Simulation summary

With LDA, we obtain for Pd6Yb2Si (R-3m, rhombohedral) an incompressibility of 152 GPa.
With r2SCAN, we obtain for CoLiH3 (Pm-3m, cubic) an incompressibility of 95 GPa.
Calculations on zinc rhodate (Fd-3m, cubic) with r2SCAN yield an incompressibility of 199 GPa.
Calculations on CuNaKSi4O10 (P-1, triclinic) with r2SCAN yield an incompressibility of 49 GPa.
With r2SCAN, we obtain for Cd2Ti2N (P-3m1, trigonal) an incompressibility of 119 GPa.
Calculations on NiV (Pmm2, orthorhombic) with r2SCAN yield an incompressibility of 193 GPa.
With r2SCAN, we obtain for Ti15BaC12O6 (P63/mcm, hexagonal) an incompressibility of 173 GPa.
Calculations on PtNiSiP2Se (Pca21, orthorhombic) with r2SCAN+rVV10 yield an incompressibility of 155 GPa.
With r2SCAN, we obtain for WCaNa4N4 (Cm, monoclinic) an incompressibility of 56 GPa.
Experiment gives YAl2 (Fd-3m) a bulk modulus of 80 GPa. With PBEsol, we obtain for C15 yttrium dialuminide an incompressibility of 85 GPa.
With r2SCAN+rVV10, we obtain for ZrHf2Ge3Sb2Te (P4/nmm, tetragonal) an incompressibility of 72 GPa.
With r2SCAN, we obtain for Zn8Au7Ag12Rh (R3m, rhombohedral) an incompressibility of 116 GPa.
With r2SCAN, we obtain for Zr11N12 (R-3m, rhombohedral) an incompressibility of 231 GPa.
With r2SCAN, we obtain for Zn3Cs4F10 (Cmce, orthorhombic) an incompressibility of 39 GPa.
With r2SCAN, we obtain for Ti9ScN9 (P-1, triclinic) an incompressibility of 259 GPa.
Calculations on PaInSr2O6 (P21/c, monoclinic) with r2SCAN yield an incompressibility of 136 GPa.
Calculations on NpB6O12 (P1, triclinic) with r2SCAN+rVV10 yield an incompressibility of 51 GPa.
With PBEsol, we obtain for Sc4Ru3Sn (P4/mmm) an incompressibility of 135 GPa.
Calculations on ZnCu8Si (I4/mmm, tetragonal) with r2SCAN yield an incompressibility of 149 GPa.
Calculations on Pt4Sn (P4/m) with PBEsol yield an incompressibility of 241 GPa.
Calculations on B2 NiGa (Pm-3m) with r2SCAN yield an incompressibility of 178 GPa.
With r2SCAN, we obtain for delafossite CuRhO2 (R-3m) an incompressibility of 184 GPa.
When CrB2 (P6/mmm) is measured, the bulk modulus is 228 GPa. Calculations on chromium diboride (R-3m, rhombohedral) with r2SCAN yield an incompressibility of 203 GPa.
Calculations on CuMo2SbO8 (C2/c) with r2SCAN yield an incompressibility of 75 GPa.
Calculations on Y6O6C2N4Se (P-3m1, trigonal) with r2SCAN yield an incompressibility of 125 GPa.
With r2SCAN, we obtain for MnLi2C (P6/mmm, hexagonal) an incompressibility of 59 GPa.
Calculations on Ag2Hg4Ni3F30 (R-3) with r2SCAN+rVV10 yield an incompressibility of 36 GPa.
With r2SCAN+rVV10, we obtain for GaLi5As2S (I-4m2, tetragonal) an incompressibility of 46 GPa.
Calculations on In2HgSe3S (R-3m, rhombohedral) with r2SCAN+rVV10 yield an incompressibility of 65 GPa.
With r2SCAN, we obtain for Ta7Hf2KC9 (P4/mmm, tetragonal) an incompressibility of 187 GPa.
Calculations on OsMoTa2 (Fm-3m, cubic) with r2SCAN yield an incompressibility of 280 GPa.
Calculations on Au3ScSm2Sb4 (I-42d, tetragonal) with r2SCAN yield an incompressibility of 86 GPa.